Relaxed structures from a DFT study of interstitial Cr in Sb2Se3 (Pnma)

They can include metastable forms and reference structures, such as a clean host or a free molecule. Learned potentials proposed many of the starting structures, and made any amorphous part.

A periodic cell (CrSb24Se36, charge +4, atomic moments summing to 1.9 μB), relaxed in r2SCAN+rVV10 with forces of up to 0.12 eV/Å left:
61
Lattice="0 0 -11.609 0 -11.9659 0 -12.0115 0 0" pbc="T T T"
Sb -4.323 -4.999 -11.216
Sb -4.391 -9.05 -11.076
Sb -4.409 -0.972 -11.09
Se -10.495 -4.987 -10.895
Se -10.328 -0.79 -10.874
Se -10.308 -9.21 -10.849
Se -6.759 -5.019 -10.217
Cr -8.497 -11.009 -10.109
Sb -0.056 -10.97 -10.038
Se -6.82 -9.044 -9.974
Se -6.82 -0.988 -9.958
Sb -11.603 -2.998 -9.45
Sb -11.605 -6.959 -9.449
Se -3.581 -7.02 -9.398
Se -3.593 -2.998 -9.402
Se -3.464 -10.994 -9.319
Se -9.389 -6.984 -8.003
Se -9.395 -2.951 -8.008
Se -9.406 -10.96 -7.863
Sb -5.623 -10.964 -7.67
Sb -5.678 -6.954 -7.687
Sb -5.687 -3.024 -7.666
Se -0.559 -4.969 -7.466
Se -0.601 -8.93 -7.25
Se -0.597 -0.977 -7.243
Se -4.434 -8.904 -6.379
Se -4.418 -4.99 -6.413
Se -4.434 -1.05 -6.389
Sb -10.186 -4.958 -6.332
Sb -10.283 -8.839 -6.101
Sb -10.267 -1.072 -6.105
Sb -1.682 -10.916 -5.455
Se -7.478 -11.031 -5.285
Sb -1.743 -6.943 -5.286
Sb -1.741 -2.906 -5.301
Se -7.525 -6.967 -5.167
Se -7.531 -3.095 -5.166
Se -11.364 -10.938 -4.303
Se -11.329 -6.911 -4.295
Se -11.344 -3.001 -4.282
Sb -6.297 -8.984 -3.937
Sb -6.3 -1.078 -3.93
Sb -6.31 -5.033 -3.754
Se -2.486 -8.938 -3.559
Se -2.509 -0.952 -3.564
Se -2.465 -4.947 -3.503
Se -8.626 -8.967 -2.476
Se -8.628 -1.062 -2.477
Se -8.567 -5.019 -2.266
Sb -0.298 -8.839 -2.086
Sb -0.303 -1.027 -2.121
Sb -0.359 -4.923 -1.81
Se -5.362 -10.997 -1.668
Se -5.429 -7.068 -1.521
Se -5.432 -2.958 -1.505
Sb -7.829 -11.004 -1.086
Se -1.53 -10.907 -0.722
Se -1.495 -6.975 -0.553
Se -1.492 -2.862 -0.56
Sb -7.798 -6.972 -0.46
Sb -7.813 -3.1 -0.461

A periodic cell (CrSb24Se36, charge +4, atomic moments summing to 3.3 μB), relaxed in r2SCAN+rVV10 with forces of up to 0.12 eV/Å left:
61
Lattice="0 0 -11.609 0 -11.9659 0 -12.0115 0 0" pbc="T T T"
Sb -4.72 -8.942 -11.506
Sb -4.146 -4.896 -11.189
Sb -4.133 -0.979 -11.166
Se -10.447 -1.009 -10.953
Se -10.549 -5.121 -10.924
Cr -2.134 -8.933 -10.772
Se -11.571 -9.007 -10.712
Se -6.522 -4.996 -10.116
Se -6.532 -0.946 -10.121
Se -6.751 -8.946 -10.021
Sb -11.641 -3.029 -9.732
Se -3.206 -10.914 -9.383
Se -3.158 -6.966 -9.383
Se -3.347 -2.961 -9.38
Sb -11.814 -11.272 -9.287
Sb -11.842 -6.798 -9.197
Se -9.454 -3.016 -8.076
Se -9.531 -10.976 -8.015
Se -9.52 -6.99 -7.988
Sb -5.551 -2.958 -7.859
Sb -5.461 -10.899 -7.821
Sb -5.417 -6.972 -7.828
Se -0.636 -8.988 -7.205
Se -0.632 -4.845 -7.12
Se -0.631 -1.164 -7.125
Se -4.375 -0.965 -6.45
Se -4.379 -8.94 -6.37
Se -4.363 -4.919 -6.438
Sb -10.177 -4.975 -6.264
Sb -10.185 -1.054 -6.275
Sb -10.275 -9.005 -6.104
Sb -1.739 -11.062 -5.359
Sb -1.747 -6.926 -5.356
Se -7.497 -11.011 -5.308
Se -7.486 -6.973 -5.304
Se -7.487 -3.003 -5.224
Sb -1.738 -2.987 -5.079
Se -11.358 -11 -4.275
Se -11.371 -6.975 -4.275
Se -11.351 -2.987 -3.975
Sb -6.421 -8.987 -3.924
Sb -6.305 -4.987 -3.94
Sb -6.304 -1.01 -3.947
Se -2.519 -9.014 -3.662
Se -2.497 -5.015 -3.418
Se -2.479 -0.932 -3.403
Se -8.596 -8.969 -2.271
Sb -0.307 -8.962 -2.266
Se -8.467 -4.949 -2.27
Se -8.451 -1.005 -2.262
Sb -0.161 -1.044 -2
Sb -0.246 -4.969 -1.933
Se -5.4 -10.948 -1.488
Se -5.409 -6.961 -1.512
Se -5.232 -2.974 -1.5
Se -1.789 -7.12 -0.905
Se -1.711 -10.805 -0.799
Se -1.41 -2.958 -0.606
Sb -7.846 -11.033 -0.481
Sb -7.859 -6.922 -0.517
Sb -7.597 -2.991 -0.392

A periodic cell (CrSb24Se36, charge +2, atomic moments summing to 3.3 μB), relaxed in r2SCAN+rVV10 with forces of up to 0.24 eV/Å left:
61
Lattice="0 0 -11.609 0 -11.9659 0 -12.0115 0 0" pbc="T T T"
Sb -4.306 -4.931 -11.254
Sb -4.26 -8.919 -11.101
Sb -4.412 -0.917 -11.116
Se -10.404 -9.182 -10.91
Se -10.494 -5.02 -10.924
Se -10.46 -0.937 -10.919
Cr -8.522 -10.885 -10.177
Se -6.726 -4.989 -10.211
Se -6.65 -8.925 -10.042
Se -6.817 -0.951 -10.015
Sb -11.816 -11.017 -9.569
Sb -11.656 -3.016 -9.561
Sb -11.614 -7.001 -9.469
Se -3.492 -6.934 -9.384
Se -3.578 -2.949 -9.416
Se -3.473 -10.955 -9.332
Se -9.427 -7.025 -8.005
Se -9.483 -2.986 -8.026
Se -9.644 -10.99 -7.931
Sb -5.65 -10.924 -7.763
Sb -5.65 -6.929 -7.766
Sb -5.685 -2.995 -7.733
Se -0.603 -5.031 -7.395
Se -0.647 -8.954 -7.233
Se -0.665 -1.026 -7.225
Se -4.452 -8.902 -6.43
Se -4.417 -4.944 -6.44
Se -4.472 -0.998 -6.441
Sb -10.248 -4.992 -6.279
Sb -10.306 -8.892 -6.101
Sb -10.317 -1.125 -6.12
Sb -1.743 -10.958 -5.374
Se -7.494 -11.012 -5.281
Sb -1.766 -6.944 -5.314
Sb -1.788 -2.984 -5.277
Se -7.526 -6.965 -5.222
Se -7.539 -3.085 -5.215
Se -11.4 -10.98 -4.28
Se -11.367 -6.952 -4.309
Se -11.368 -3.046 -4.319
Sb -6.287 -8.98 -3.99
Sb -6.287 -1.056 -3.992
Sb -6.339 -5.022 -3.802
Se -2.521 -8.943 -3.548
Se -2.496 -4.983 -3.481
Se -2.516 -1.012 -3.544
Se -8.596 -8.933 -2.493
Se -8.607 -1.063 -2.491
Se -8.551 -5.019 -2.266
Sb -0.369 -8.953 -2.001
Sb -0.35 -0.964 -1.943
Sb -0.349 -4.952 -1.834
Se -5.329 -10.967 -1.708
Se -5.388 -7.015 -1.52
Se -5.424 -2.951 -1.5
Sb -7.792 -10.98 -1.118
Se -1.565 -10.939 -0.633
Se -1.506 -6.977 -0.557
Se -1.548 -2.936 -0.561
Sb -7.812 -3.057 -0.474
Sb -7.739 -6.988 -0.425

A periodic cell (CrSb24Se36, charge -2, atomic moments summing to 3.2 μB), relaxed in r2SCAN+rVV10 with forces of up to 0.18 eV/Å left:
61
Lattice="0 0 -11.609 0 -11.9659 0 -12.0115 0 0" pbc="T T T"
Se -10.25 -1.427 -11.401
Se -10.355 -8.858 -11.151
Sb -4.295 -8.909 -11.179
Se -10.459 -5.113 -11.065
Sb -4.251 -4.956 -11.141
Sb -4.234 -0.931 -11.139
Cr -10.084 -11.164 -10.346
Se -6.695 -8.913 -10.139
Se -6.625 -4.948 -10.06
Se -6.653 -0.984 -10.142
Sb -0.123 -2.574 -9.998
Sb -11.643 -7.011 -9.779
Sb -0.64 -11.617 -9.716
Se -3.691 -10.884 -9.316
Se -3.452 -6.947 -9.328
Se -3.455 -2.944 -9.329
Se -9.491 -6.981 -8.07
Se -9.584 -2.979 -8.087
Se -9.385 -11.035 -8.003
Sb -5.624 -6.883 -7.754
Sb -5.845 -10.871 -7.701
Sb -5.651 -2.918 -7.727
Se -0.638 -9.002 -7.23
Se -0.655 -5.011 -7.19
Se -0.598 -1.006 -7.065
Se -4.457 -0.865 -6.464
Se -4.473 -8.922 -6.432
Sb -10.216 -4.959 -6.357
Se -4.424 -4.9 -6.404
Sb -10.247 -9 -6.286
Sb -10.123 -1.096 -6.28
Sb -1.698 -10.958 -5.338
Sb -1.676 -6.993 -5.345
Sb -1.705 -3.085 -5.264
Se -7.423 -2.965 -5.151
Se -7.47 -10.96 -5.075
Se -7.488 -6.99 -5.148
Se -11.34 -10.936 -4.225
Se -11.329 -7.007 -4.236
Se -11.326 -3.027 -4.21
Sb -6.266 -8.938 -3.774
Sb -6.182 -1.001 -3.808
Sb -6.315 -5.005 -3.734
Se -2.5 -8.976 -3.469
Se -2.434 -5.025 -3.461
Se -2.487 -1.012 -3.531
Se -8.48 -8.945 -2.256
Se -8.551 -4.941 -2.294
Se -8.389 -0.981 -2.29
Sb -0.211 -0.972 -2.167
Sb -0.275 -8.94 -2.018
Sb -0.178 -5.052 -1.885
Se -5.253 -10.919 -1.496
Se -5.377 -6.914 -1.484
Se -5.236 -2.964 -1.538
Se -1.493 -11.011 -0.658
Se -1.515 -2.929 -0.695
Se -1.508 -6.973 -0.573
Sb -7.725 -10.941 -0.462
Sb -7.684 -2.952 -0.469
Sb -7.859 -6.938 -0.423

A periodic cell (CrSb24Se36, charge -4, atomic moments summing to 2 μB), relaxed in r2SCAN+rVV10:
61
Lattice="0 0 -11.609 0 -11.9659 0 -12.0115 0 0" pbc="T T T"
Se -10.378 -9.498 -11.328
Cr -0.717 -8.662 -11.305
Sb -4.283 -1.075 -11.192
Se -10.5 -5.211 -11.08
Sb -4.35 -5.006 -11.144
Se -10.3 -1.388 -11.139
Sb -3.439 -8.933 -10.86
Se -6.645 -0.963 -10.091
Se -6.737 -4.982 -10.021
Sb -0.043 -10.881 -9.85
Se -6.787 -8.953 -9.79
Sb -11.636 -3.163 -9.844
Sb -0.099 -6.755 -9.602
Se -3.502 -2.981 -9.342
Se -3.36 -11.006 -9.179
Se -3.5 -6.864 -9.153
Se -9.687 -10.913 -8.116
Se -9.738 -7.017 -8.138
Se -9.526 -3.179 -8.139
Sb -5.713 -10.816 -7.895
Sb -5.849 -6.996 -7.895
Sb -5.649 -2.928 -7.618
Se -0.759 -1.106 -7.334
Se -0.745 -8.918 -7.128
Se -0.768 -4.914 -7.052
Se -4.57 -8.894 -6.431
Se -4.522 -4.935 -6.374
Sb -10.357 -0.97 -6.381
Se -4.481 -0.934 -6.359
Sb -10.283 -9.011 -6.343
Sb -10.294 -5.007 -6.317
Sb -1.784 -11.002 -5.384
Sb -1.795 -2.985 -5.324
Sb -1.797 -6.992 -5.207
Se -7.519 -10.993 -5.111
Se -7.605 -6.994 -5.111
Se -7.569 -3.003 -5.116
Se -11.316 -11.147 -4.526
Se -11.403 -2.947 -4.241
Se -11.432 -6.957 -4.125
Sb -6.313 -8.996 -3.806
Sb -6.407 -5.024 -3.761
Sb -6.273 -0.982 -3.728
Se -2.453 -9.054 -3.476
Se -2.561 -4.939 -3.44
Se -2.452 -0.927 -3.438
Sb -0.043 -9.178 -2.191
Se -8.46 -8.953 -2.218
Se -8.577 -4.965 -2.16
Se -8.495 -0.954 -2.202
Sb -0.314 -4.936 -1.992
Sb -0.177 -1.077 -2.05
Se -5.288 -10.956 -1.619
Se -5.37 -6.938 -1.469
Se -5.308 -2.955 -1.446
Se -1.53 -10.944 -0.655
Se -1.492 -2.885 -0.611
Se -1.743 -6.555 -0.455
Sb -7.601 -10.887 -0.429
Sb -7.879 -2.893 -0.375
Sb -7.681 -6.984 -0.324

A periodic cell (CrSb24Se36, charge -4, atomic moments summing to 3.1 μB), relaxed in r2SCAN+rVV10 with forces of up to 0.13 eV/Å left:
61
Lattice="0 0 -11.609 0 -11.9659 0 -12.0115 0 0" pbc="T T T"
Cr -0.765 -8.665 -11.322
Se -10.485 -5.116 -11.202
Se -10.391 -9.34 -11.105
Sb -4.309 -5.006 -11.124
Sb -4.251 -0.994 -11.118
Se -10.486 -1.198 -11.015
Sb -3.513 -8.94 -10.873
Se -6.65 -0.946 -10.059
Se -6.742 -4.965 -10.024
Sb -11.789 -3.165 -9.78
Sb -11.732 -11.095 -9.724
Se -6.791 -8.934 -9.749
Sb -0.158 -6.619 -9.708
Se -3.491 -2.949 -9.313
Se -3.385 -10.996 -9.164
Se -3.521 -6.876 -9.168
Se -9.753 -6.962 -8.193
Se -9.59 -3.192 -8.189
Se -9.514 -11.071 -8.107
Sb -5.737 -10.808 -7.859
Sb -5.892 -7.009 -7.887
Sb -5.654 -2.91 -7.599
Se -0.689 -1.148 -7.408
Se -0.702 -9.001 -7.321
Se -0.78 -4.924 -7.067
Sb -10.289 -9.01 -6.411
Se -4.588 -8.871 -6.411
Se -4.52 -4.92 -6.38
Sb -10.315 -1.086 -6.355
Sb -10.288 -5.061 -6.334
Se -4.5 -0.914 -6.328
Sb -1.744 -11.04 -5.463
Sb -1.757 -7.012 -5.266
Sb -1.796 -3.052 -5.293
Se -7.56 -10.975 -5.085
Se -7.614 -6.985 -5.096
Se -7.577 -3.004 -5.108
Se -11.302 -11.14 -4.588
Se -11.347 -7.06 -4.308
Se -11.402 -2.955 -4.244
Sb -6.349 -5.027 -3.799
Sb -6.363 -8.992 -3.748
Sb -6.323 -0.956 -3.703
Se -2.372 -9.08 -3.511
Se -2.521 -5.024 -3.496
Se -2.481 -0.902 -3.471
Sb -0.029 -9.179 -2.218
Se -8.515 -8.937 -2.167
Se -8.511 -4.963 -2.161
Se -8.549 -0.954 -2.161
Sb -0.238 -0.973 -2.056
Sb -0.223 -4.936 -1.951
Se -5.34 -10.95 -1.58
Se -5.351 -6.927 -1.446
Se -5.361 -2.929 -1.413
Se -1.505 -2.918 -0.679
Se -1.528 -10.975 -0.563
Se -1.773 -6.528 -0.5
Sb -7.67 -10.901 -0.39
Sb -7.806 -2.948 -0.369
Sb -7.693 -6.947 -0.309

A periodic cell (CrSb24Se36, charge -3, atomic moments summing to 2.7 μB), relaxed in r2SCAN+rVV10:
61
Lattice="0 0 -11.609 0 -11.9659 0 -12.0115 0 0" pbc="T T T"
Sb -4.356 -8.972 -11.327
Se -10.253 -1.454 -11.32
Sb -4.293 -0.868 -11.298
Se -10.384 -8.824 -11.085
Se -10.479 -5.121 -11.052
Sb -4.231 -4.946 -11.063
Cr -10.1 -11.146 -10.332
Se -6.712 -8.932 -10.165
Se -6.667 -0.95 -10.179
Se -6.631 -4.946 -10.049
Sb -0.151 -2.632 -9.99
Sb -0.663 -11.66 -9.705
Sb -11.71 -6.981 -9.734
Se -3.693 -10.882 -9.389
Se -3.451 -6.948 -9.338
Se -3.471 -2.924 -9.344
Se -9.499 -6.984 -8.087
Se -9.573 -2.979 -8.085
Se -9.384 -11.028 -7.986
Sb -5.606 -6.898 -7.778
Sb -5.794 -10.853 -7.728
Sb -5.644 -2.893 -7.743
Se -0.639 -9.007 -7.216
Se -0.636 -5.003 -7.185
Se -0.595 -1.013 -7.047
Se -4.441 -0.854 -6.463
Se -4.45 -8.923 -6.431
Sb -10.196 -4.964 -6.36
Se -4.451 -4.89 -6.401
Sb -10.239 -8.995 -6.28
Sb -10.111 -1.094 -6.274
Sb -1.687 -10.968 -5.316
Sb -1.664 -6.992 -5.319
Se -7.481 -7.007 -5.153
Sb -1.699 -3.106 -5.237
Se -7.475 -10.956 -5.067
Se -7.432 -2.938 -5.14
Se -11.317 -10.933 -4.222
Se -11.308 -7.016 -4.238
Se -11.304 -3.041 -4.213
Sb -6.35 -5 -3.783
Sb -6.287 -8.976 -3.701
Sb -6.213 -0.96 -3.74
Se -2.457 -8.954 -3.465
Se -2.435 -1.035 -3.513
Se -2.453 -5.03 -3.442
Se -8.565 -4.939 -2.295
Se -8.446 -0.977 -2.271
Se -8.536 -8.937 -2.244
Sb -0.128 -0.989 -2.171
Sb -0.222 -8.932 -1.985
Sb -0.168 -5.052 -1.857
Se -5.004 -10.911 -1.654
Se -5.252 -2.962 -1.555
Se -5.411 -6.914 -1.511
Se -1.422 -11.031 -0.652
Se -1.512 -2.932 -0.695
Se -1.514 -6.975 -0.573
Sb -7.693 -2.939 -0.466
Sb -7.879 -10.941 -0.413
Sb -7.869 -6.946 -0.43

A periodic cell (CrSb24Se36, charge -3, atomic moments summing to 3.8 μB), relaxed in r2SCAN+rVV10 with forces of up to 0.11 eV/Å left:
61
Lattice="0 0 -11.609 0 -11.9659 0 -12.0115 0 0" pbc="T T T"
Se -10.26 -1.555 -11.453
Sb -4.319 -8.932 -11.23
Se -10.385 -8.87 -11.112
Se -10.462 -5.157 -11.079
Sb -4.26 -4.942 -11.102
Sb -4.232 -0.884 -11.146
Cr -10.12 -11.253 -10.428
Se -6.72 -8.905 -10.158
Se -6.655 -0.96 -10.137
Se -6.636 -4.949 -10.045
Sb -0.134 -2.604 -10.013
Sb -11.696 -7.016 -9.787
Sb -0.698 -11.714 -9.68
Se -3.728 -10.843 -9.304
Se -3.472 -6.947 -9.325
Se -3.475 -2.932 -9.322
Se -9.49 -6.979 -8.097
Se -9.56 -2.968 -8.094
Se -9.327 -11.032 -8.016
Sb -5.878 -10.839 -7.699
Sb -5.627 -6.882 -7.739
Sb -5.663 -2.898 -7.706
Se -0.617 -9.027 -7.234
Se -0.652 -4.995 -7.195
Se -0.571 -0.989 -7.078
Se -4.471 -0.852 -6.461
Se -4.48 -8.912 -6.42
Sb -10.217 -4.964 -6.361
Se -4.433 -4.886 -6.394
Sb -10.206 -9.006 -6.328
Sb -10.057 -1.056 -6.323
Sb -1.667 -10.964 -5.336
Sb -1.656 -7.005 -5.331
Sb -1.708 -3.094 -5.257
Se -7.478 -6.987 -5.134
Se -7.415 -2.953 -5.136
Se -7.475 -10.951 -5.035
Se -11.315 -10.928 -4.219
Se -11.308 -6.999 -4.245
Se -11.325 -3.026 -4.223
Sb -6.182 -0.984 -3.764
Sb -6.273 -8.951 -3.713
Sb -6.307 -4.999 -3.742
Se -2.484 -8.961 -3.475
Se -2.454 -5.028 -3.472
Se -2.497 -1.012 -3.54
Se -8.546 -4.925 -2.301
Se -8.387 -0.973 -2.267
Se -8.504 -8.944 -2.231
Sb -0.206 -0.972 -2.185
Sb -0.243 -8.933 -1.999
Sb -0.173 -5.036 -1.894
Se -5.16 -10.91 -1.535
Se -5.395 -6.905 -1.48
Se -5.213 -2.952 -1.54
Se -1.464 -11.01 -0.66
Se -1.54 -2.936 -0.709
Se -1.518 -6.965 -0.589
Sb -7.671 -2.943 -0.477
Sb -7.744 -10.929 -0.373
Sb -7.878 -6.934 -0.428

A periodic cell (CrSb24Se36, charge -1, atomic moments summing to 2.7 μB), relaxed in r2SCAN+rVV10:
61
Lattice="0 0 -11.609 0 -11.9659 0 -12.0115 0 0" pbc="T T T"
Sb -3.953 -1.087 -11.58
Sb -4.197 -8.801 -11.224
Cr -5.877 -11.287 -11.086
Sb -4.215 -4.941 -11.09
Se -10.456 -5.034 -10.968
Se -10.498 -8.979 -10.905
Se -10.597 -1.089 -10.937
Se -6.619 -8.976 -10.179
Se -6.632 -5.004 -10.087
Se -7.06 -1.056 -9.762
Sb -11.751 -10.99 -9.597
Sb -11.71 -6.974 -9.603
Sb -11.767 -3.1 -9.624
Se -3.637 -10.947 -9.518
Se -3.547 -2.851 -9.448
Se -3.439 -6.923 -9.319
Se -9.528 -10.979 -8.059
Se -9.506 -6.982 -8.058
Se -9.573 -3.05 -8.065
Sb -5.74 -2.826 -7.88
Sb -5.662 -10.892 -7.681
Sb -5.613 -6.932 -7.652
Se -0.641 -8.978 -7.279
Se -0.652 -1.017 -7.283
Se -0.65 -4.987 -7.207
Se -4.435 -0.932 -6.478
Se -4.375 -8.934 -6.389
Se -4.449 -4.93 -6.442
Sb -10.257 -8.989 -6.266
Sb -10.256 -1.037 -6.285
Sb -10.235 -5.026 -6.219
Sb -1.713 -10.943 -5.299
Sb -1.73 -6.951 -5.317
Sb -1.715 -3.006 -5.336
Se -7.509 -6.986 -5.197
Se -7.589 -2.967 -5.2
Se -7.459 -10.989 -5.122
Se -11.322 -10.979 -4.309
Se -11.328 -7.012 -4.331
Se -11.341 -2.996 -4.29
Sb -6.412 -4.965 -3.948
Sb -6.235 -9.049 -3.683
Sb -6.285 -0.966 -3.72
Se -2.425 -8.951 -3.499
Se -2.454 -4.994 -3.512
Se -2.462 -1.004 -3.533
Se -8.521 -9.015 -2.278
Se -8.539 -1.056 -2.256
Se -8.506 -4.953 -2.235
Sb -0.21 -5.01 -2.011
Sb -0.267 -0.983 -1.979
Se -5.076 -10.941 -1.859
Sb -0.236 -8.934 -1.934
Se -5.366 -6.93 -1.533
Se -5.359 -2.956 -1.403
Se -1.46 -3.041 -0.696
Se -1.452 -10.912 -0.614
Se -1.469 -6.953 -0.611
Sb -8.385 -11.061 -0.493
Sb -7.76 -6.964 -0.508
Sb -7.713 -2.947 -0.21

A periodic cell (CrSb24Se36, charge +1, atomic moments summing to 3.9 μB), relaxed in r2SCAN+rVV10 with forces of up to 0.14 eV/Å left:
61
Lattice="0 0 -11.609 0 -11.9659 0 -12.0115 0 0" pbc="T T T"
Sb -4.297 -4.975 -11.239
Sb -4.317 -0.982 -11.151
Sb -4.3 -8.966 -11.138
Se -10.404 -9.122 -10.883
Se -10.488 -5.013 -10.928
Se -10.409 -0.91 -10.89
Se -6.71 -5.001 -10.202
Cr -8.482 -10.962 -10.12
Se -6.694 -1.009 -10.05
Se -6.694 -8.963 -10.047
Sb -11.794 -10.988 -9.575
Sb -11.648 -6.995 -9.53
Sb -11.634 -3.009 -9.546
Se -3.468 -10.967 -9.35
Se -3.508 -6.982 -9.406
Se -3.515 -2.989 -9.413
Se -9.479 -6.997 -8.006
Se -9.481 -2.967 -8.002
Se -9.66 -10.976 -7.87
Sb -5.646 -10.942 -7.795
Sb -5.669 -6.943 -7.777
Sb -5.664 -2.99 -7.78
Se -0.64 -4.974 -7.339
Se -0.673 -8.934 -7.215
Se -0.673 -1.015 -7.208
Se -4.412 -4.959 -6.461
Se -4.463 -8.919 -6.443
Se -4.466 -1.002 -6.449
Sb -10.275 -4.987 -6.259
Sb -10.323 -8.896 -6.106
Sb -10.328 -1.079 -6.095
Sb -1.759 -10.948 -5.352
Se -7.502 -11.014 -5.26
Se -7.514 -6.965 -5.258
Sb -1.785 -6.94 -5.287
Se -7.52 -3.097 -5.256
Sb -1.799 -2.983 -5.295
Se -11.402 -10.956 -4.271
Se -11.39 -6.935 -4.276
Se -11.406 -3.024 -4.27
Sb -6.299 -8.983 -3.97
Sb -6.304 -1.065 -3.971
Sb -6.325 -5.02 -3.856
Se -2.519 -8.939 -3.524
Se -2.526 -4.963 -3.47
Se -2.529 -0.988 -3.524
Se -8.61 -8.867 -2.506
Se -8.611 -1.149 -2.507
Se -8.533 -5 -2.283
Sb -0.348 -8.933 -1.953
Sb -0.351 -0.953 -1.965
Sb -0.354 -4.938 -1.879
Se -5.345 -10.988 -1.716
Se -5.398 -7.02 -1.519
Se -5.391 -2.97 -1.514
Sb -7.836 -10.992 -1.108
Se -1.549 -10.92 -0.606
Se -1.527 -6.957 -0.566
Se -1.519 -2.917 -0.567
Sb -7.769 -6.981 -0.469
Sb -7.777 -3.039 -0.486

A periodic cell (CrSb24Se36, charge +3, atomic moments summing to 2.6 μB), relaxed in r2SCAN+rVV10:
61
Lattice="0 0 -11.609 0 -11.9659 0 -12.0115 0 0" pbc="T T T"
Sb -4.33 -4.994 -11.242
Sb -4.381 -9.038 -11.085
Sb -4.405 -0.962 -11.093
Se -10.313 -9.209 -10.913
Se -10.454 -4.989 -10.914
Se -10.331 -0.789 -10.92
Cr -8.513 -10.997 -10.233
Se -6.759 -5.017 -10.224
Se -6.832 -9.054 -10.015
Se -6.84 -0.961 -9.995
Sb -11.793 -10.964 -9.569
Sb -11.554 -6.963 -9.473
Sb -11.551 -2.999 -9.477
Se -3.588 -7.028 -9.407
Se -3.601 -2.979 -9.414
Se -3.473 -10.986 -9.321
Se -9.582 -10.964 -7.982
Se -9.39 -6.992 -7.987
Se -9.393 -2.951 -7.989
Sb -5.637 -10.959 -7.716
Sb -5.693 -6.94 -7.713
Sb -5.7 -3.023 -7.702
Se -0.524 -4.978 -7.495
Se -0.609 -8.917 -7.243
Se -0.614 -1.008 -7.238
Se -4.453 -8.897 -6.406
Se -4.421 -4.975 -6.448
Se -4.455 -1.04 -6.414
Sb -10.203 -4.965 -6.268
Sb -10.277 -8.845 -6.088
Sb -10.277 -1.079 -6.095
Sb -1.698 -10.924 -5.408
Se -7.476 -11.031 -5.272
Sb -1.747 -6.932 -5.279
Sb -1.756 -2.949 -5.282
Se -7.524 -6.967 -5.183
Se -7.529 -3.1 -5.183
Se -11.374 -10.948 -4.287
Se -11.332 -6.911 -4.318
Se -11.346 -3.016 -4.319
Sb -6.277 -8.994 -3.964
Sb -6.278 -1.065 -3.96
Sb -6.323 -5.027 -3.761
Se -2.479 -8.917 -3.558
Se -2.497 -0.984 -3.562
Se -2.474 -4.955 -3.473
Se -8.619 -8.94 -2.512
Se -8.623 -1.095 -2.508
Se -8.573 -5.019 -2.279
Sb -0.343 -8.925 -1.969
Sb -0.354 -0.932 -1.983
Sb -0.346 -4.923 -1.807
Se -5.352 -10.996 -1.709
Se -5.422 -7.055 -1.5
Se -5.422 -2.97 -1.484
Sb -7.825 -11.004 -1.172
Se -1.551 -10.908 -0.635
Sb -7.798 -6.977 -0.468
Se -1.493 -6.96 -0.529
Sb -7.812 -3.091 -0.472
Se -1.5 -2.878 -0.537

A periodic cell (CrSb24Se36, charge +1, atomic moments summing to 3.9 μB), relaxed in r2SCAN+rVV10:
61
Lattice="0 0 -11.609 0 -11.9659 0 -12.0115 0 0" pbc="T T T"
Sb -4.255 -8.937 -11.106
Sb -4.253 -0.864 -11.099
Se -10.499 -9.035 -11.007
Se -10.498 -5.051 -10.967
Se -10.499 -1.059 -10.997
Sb -4.176 -4.905 -10.824
Se -6.647 -8.905 -10.08
Se -6.648 -4.929 -10.078
Se -6.65 -0.944 -10.076
Sb -11.693 -11.021 -9.681
Sb -11.699 -7.044 -9.634
Sb -11.699 -3.036 -9.617
Se -3.474 -10.899 -9.284
Se -3.461 -6.949 -9.224
Se -3.451 -2.893 -9.223
Se -9.541 -11.002 -8.08
Se -9.537 -7.028 -8.067
Se -9.531 -3.023 -8.062
Sb -5.699 -10.886 -7.759
Sb -5.727 -6.922 -7.726
Sb -5.717 -2.889 -7.72
Se -0.676 -9.014 -7.298
Se -0.664 -5.012 -7.323
Se -0.666 -1.008 -7.309
Se -4.506 -8.893 -6.402
Se -4.542 -4.901 -6.383
Se -4.508 -0.903 -6.398
Sb -10.286 -9.039 -6.261
Sb -10.305 -5.042 -6.264
Sb -10.286 -1.034 -6.26
Sb -1.738 -7.087 -5.448
Sb -1.74 -2.934 -5.424
Sb -1.774 -10.987 -5.339
Se -7.627 -10.939 -5.205
Se -7.601 -7.032 -5.199
Se -7.603 -2.894 -5.197
Se -11.392 -10.997 -4.32
Se -11.395 -7.019 -4.343
Se -11.387 -3.002 -4.345
Sb -6.432 -4.95 -3.978
Sb -6.407 -8.981 -3.822
Sb -6.411 -0.921 -3.829
Se -2.531 -8.987 -3.565
Se -2.384 -5 -3.611
Se -2.524 -1.017 -3.559
Se -8.571 -8.946 -2.224
Se -8.54 -4.932 -2.248
Se -8.572 -0.924 -2.219
Cr -4.329 -4.883 -2.062
Sb -0.358 -8.961 -1.995
Sb -0.353 -0.996 -1.99
Sb -0.257 -4.98 -1.921
Se -5.381 -7.094 -1.538
Se -5.406 -2.723 -1.521
Se -5.343 -10.91 -1.418
Se -1.554 -10.955 -0.643
Se -1.544 -6.948 -0.641
Se -1.541 -2.998 -0.639
Sb -7.775 -6.927 -0.462
Sb -7.792 -2.943 -0.451
Sb -7.754 -10.918 -0.389
